When Pb2O3 in P21/c is calculated with PBE+D3, the average volume per atom is 15.8 Å3/atom. When it is measured, the volume is 15.28 Å³/atom (diffraction). When Cu2CdSiS4 in Pmn21 is calculated with revPBE, the unit-cell parameter a is 7.735 Å, the lattice constant b is 6.570 Å and the length of lattice vector c is 6.339 Å. In the lab, Cu2CdSiS4 (Pmn21) shows a = 7.609, b = 6.481, c = 6.249 Å (single crystal, 296 K, single-crystal XRD, on the paper's own axes). When alpha-BeH2 (on the r2SCAN structure) is calculated with RPA (remark: Reuss's bound; only a stand-in for this quantity), the bulk modulus K is 27 GPa. We ran RPBE on NbRh3 in Pm-3m and found that its formation enthalpy is -0.53 eV/atom. We ran MACE-MPA-0 (a learned potential that was trained on PBE), at its own relaxed structure and not DFT's on Co2B in I4/mcm and found that its formation enthalpy is -0.26 eV/atom. We ran DFT (r2SCAN) on PbHfO3 in Pbam and found that its static k value is 96.5. In experiments on PbHfO3 (Pbam), the static permittivity is 90 (powder). We ran r2SCAN+D4 on LaAl in Cmcm and found that its formation enthalpy is -0.46 eV/atom. We ran DFT (LDA) on cubic Laves phase LaRh2 and found that its formation enthalpy is -0.68 eV/atom. When scheelite-type CaMoO4 is calculated with r2SCAN+rVV10, the bulk modulus K is 90 GPa. As measured, it has a bulk modulus of 82 GPa (high-pressure X-ray diffraction). When cubic Mg2Ge is calculated with revPBE, the static k value is 25.3. Experimentally, it has a static permittivity of 21.7. When antifluorite Li2Se in Fm-3m is calculated with optB86b-vdW, the unit-cell parameter a is 5.983 Å. In experiments on Li2Se (Fm-3m), a = 6.001 Å (anti-fluorite, 298 K). We ran optB88-vdW on NiO in Fm-3m and found that its C33 is 357 GPa, its C44 is 61.1 GPa and its C66 is 61.1 GPa. When it is measured, the C44 is 110 GPa. When InNbO4 in P2/c is calculated with optB86b-vdW, the unit-cell parameter a is 4.867 Å, the lattice constant b is 5.825 Å, the length of lattice vector c is 5.169 Å and the β angle is 91.02 deg. When it is measured, a = 4.843, b = 5.771, c = 5.149 Å (powder X-ray diffraction at ambient conditions, on the paper's own axes). We ran B3LYP on Mn3Ta2O8 in I41/a and found that its formation enthalpy is -2.68 eV/atom. When Ag2MoO4 in Fd-3m is calculated with DFT (LDA), the electronic contribution to the dielectric constant is 6.11. When m-Li2ZrO3 is calculated with hybrid DFT (HSE06), the theoretical band gap E_g is 5.59 eV. Experimentally, it has a smallest direct gap of 5.5 eV (powder, UV-vis diffuse reflectance). We ran DFT (PBE) on cubic Laves phase TaCo2 and found that its average volume per atom is 12.7 Å3/atom. Measurements on TaCo2 (Fd-3m) find a volume of 12.59 Å³/atom (diffraction). We ran r2SCAN+rVV10 on BaCoF4 in Cmc21 and found that its formation enthalpy is -3.26 eV/atom. When TiOBr in Pmmn is calculated with r2SCAN+rVV10, the atomization energy per atom is 5.50 eV/atom. We ran r2SCAN0 on PdSe in P42/mbc and found that its theoretical minimum direct band gap is 1.74 eV. When CsLiSO4 in Pnma is calculated with r2SCAN0, the unit-cell parameter a is 8.627 Å, the lattice constant b is 5.427 Å and the length of lattice vector c is 9.506 Å. When it is measured, a = 8.809, b = 5.449, c = 9.444 Å (diffraction, on the paper's own axes). We ran vdW-DF3-opt2 on InP and found that its longitudinal wave velocity v_l is 4.71 km/s, its speed of sound (shear) is 2.56 km/s and its Debye temperature T_D is 285 K. Experimentally, it has a longitudinal speed of sound of 5.16 km/s, a transverse speed of sound of 3.1 km/s (zincblende, 300 K) and a Debye temperature of 422 K (300 K, calorimetric). When CeNiC2 in Amm2 is calculated with LAK (remark: in its own antiferromagnetic order), the net magnetic moment μ is 0.00 μ_B/atom. When orthoferrite TbFeO3 is calculated with hybrid DFT (HSE06), the formation enthalpy is -2.76 eV/atom. When it is measured, the formation enthalpy is -1384 kJ/mol, or -2.869 eV/atom (compiled experimental thermochemistry).